First-principles data

HSE predicts that KRuO3 (R-3, #148) has a computed VBM–CBM gap of 2.20 eV. r2SCAN+rVV10 gives Fe3Co2Rh (P-3m1, #164) a computed VBM–CBM gap of 0.00 eV. r²SCAN predicts that K5HfO3N (P4/nmm, #129) has a computed VBM–CBM gap of 0.10 eV. r²SCAN gives ordered Rb0.5K0.5AgNO3F (Imm2, #44) a computed VBM–CBM gap of 2.05 eV. r²SCAN predicts that MgCoGeH (P4/nmm) (no spin) has a computed VBM–CBM gap of 0.00 eV. HSE predicts that ErRu3O9 (P-3m1, #164) (remark: 4f levels left out) has a computed VBM–CBM gap of 2.02 eV. r2SCAN+rVV10 gives VSbP (Cm, #8) a computed VBM–CBM gap of 0.00 eV. r2SCAN+rVV10 gives Ag2Te (Pnma, #62) (ISPIN = 1) a computed VBM–CBM gap of 0.00 eV. When Ag2Te (P21/c) is measured, the band gap is 0.06 eV (bulk). HSE predicts that MgW2MoN6 (R3m) has a computed VBM–CBM gap of 1.56 eV. GW (G0W0@HSE06) predicts that Rb2TlBi2F10 (Pmmm, #47) (start: HSE06) has a computed VBM–CBM gap of 5.20 eV. HSE gives U2SiO8·2H2O (Fddd) a computed VBM–CBM gap of 4.09 eV. OFR2 predicts that CoRhBi2 (P-3m1, #164) has a computed VBM–CBM gap of 0.00 eV. HSE predicts that CrWN2 (Cmcm, #63) has a computed VBM–CBM gap of 0.34 eV. r2SCAN+rVV10 gives Ca2ScAsS2 (I4/mmm, #139) a computed VBM–CBM gap of 0.17 eV. r²SCAN gives Li4AgTiSi2O9 (P4mm) a computed VBM–CBM gap of 0.77 eV. HSE predicts that KLaVWO6 (R-3, #148) has a computed VBM–CBM gap of 1.12 eV. r²SCAN predicts that TiCoPd2 (P4/mmm, #123) has a computed VBM–CBM gap of 0.00 eV. r²SCAN gives Zr3O2 (Amm2, #38) (ISPIN = 1) a computed VBM–CBM gap of 0.00 eV. r²SCAN predicts that AlVO4 (C222_1, #20) (ISPIN = 1) has a computed VBM–CBM gap of 3.76 eV. HSEsol predicts that Ba4TiAs4 (P-43n, #218) has a computed VBM–CBM gap of 1.54 eV. DD-r2SCANH with spin-orbit coupling predicts that YPO4 (P-62m) has a computed VBM–CBM gap of 7.22 eV. Measurements on YPO4 (I41/amd) find an optical gap of 8.55 eV (powder, 7 K, exciton peak in VUV luminescence excitation spectrum). r2SCAN+rVV10 gives AuInMoS4 (Pc, #7) a computed VBM–CBM gap of 1.07 eV. HSE predicts that Bi2Mg9Te6 (I2_13, #199) has a computed VBM–CBM gap of 2.00 eV. HSE predicts that Cd2PCl (P-4m2, #115) has a computed VBM–CBM gap of 1.95 eV.